{"compound": "rhombohedral NaLi3Au4Br8 (sodium lithium gold bromide)", "space_group": "R-3m, rhombohedral", "system": "+2.4% biaxial strain parallel to (0001)", "method": "DFT-HSE06", "calculated smallest direct gap [eV]": 4.078, "strain energy per atom [meV per atom]": 1.696, "mean in-plane stress (negative in compression) [GPa]": 0.418}
{"compound": "scheelite-type CaMoO4", "space_group": "I41/a", "system": "+6.75% shear strain between [110] and [001]", "experiment": "unstrained CaMoO4 (tetragonal scheelite, I41/a): band gap 3.79 eV (powder, UV-vis diffuse reflectance)", "method": "GW (G0W0@PBE)", "calculated smallest direct gap [eV]": 5.581}
{"compound": "triclinic AsOI", "space_group": "P-1, triclinic", "method": "DD-r2SCANH", "calculated smallest direct gap [eV]": 2.964}
{"compound": "cubic Ba2AsTaO6", "space_group": "Fm-3m, cubic", "method": "DFT-r2SCAN", "calculated smallest direct gap [eV]": 2.583}